Simulation summary

cementite (iron carbide)
functional: revPBE
m_spin(Fe): 1.93 μ_B

tetragonal BaMn2As2 (barium manganese arsenide) (I4/mmm)
functional: LAK
remark: in its own antiferromagnetic order
net magnetization: 0.00 μB/atom

tetragonal lead titanate (P4mm), r2SCAN-optimized structure
functional: PBE0
calculated direct band gap: 4.67 eV

hematite (ferric oxide)
functional: r2SCAN+D3
isotropic modulus of rigidity: 88.6 GPa
Young's modulus of a randomly oriented polycrystal: 233 GPa
ν (polycrystalline): 0.318
elastic constant C11: 354 GPa
elastic constant C12: 169 GPa
elastic constant C13: 142 GPa
measured: shear modulus = 91 GPa (hematite, 298 K, isotropic average), Young's modulus = 275 GPa (hematite), Poisson's ratio = 0.311 (298 K), C11 = 355.9 GPa (single crystal, 298 K, ultrasonic)

millerite (nickel(II) sulfide) (R3m)
functional: RPBE
enthalpy of formation: -0.27 eV atom⁻¹
measured: formation enthalpy = -82 kJ/mol (millerite, 298.15 K)

chalcopyrite magnesium silicon phosphide
functional: LAK
cell volume per atom: 21.0 Å^3/atom
measured: volume = 20.65 Å³/atom (diffraction)

orthorhombic SiP (Cmc21)
functional: PBE0
calculated direct band gap: 3.11 eV
measured: band gap = 1.71 eV

orthorhombic Sb2Se3 (Pnma)
functional: r2SCAN+D4
enthalpy of formation: -0.29 eV atom⁻¹
measured: formation enthalpy = -127.7 kJ/mol, or -0.2647 eV/atom (298 K)

B19 TiPd (Pmma)
functional: DFT (PBEsol)
enthalpy of formation: -0.57 eV atom⁻¹

Zr2Ga (I4/mcm)
functional: BEEF-vdW, with its ensemble's spread
enthalpy of formation: -0.45 eV atom⁻¹
measured: formation enthalpy = -160.2 kJ/mol (powder, high-temperature direct synthesis calorimetry)

hexagonal lanthanum bromide, r2SCAN+rVV10 optimized structure
functional: DD-RSH-CAM with spin-orbit coupling
calculated direct band gap: 5.44 eV
measured: band gap = 5.9 eV

orthorhombic Tl3PS4 (thallium tetrathiophosphate) (Pnma)
functional: OFR2
calculated VBM–CBM gap: 2.03 eV
measured: band gap = 2.0 eV (from S K emission and absorption edges, error 0.2 eV, X-ray emission and absorption)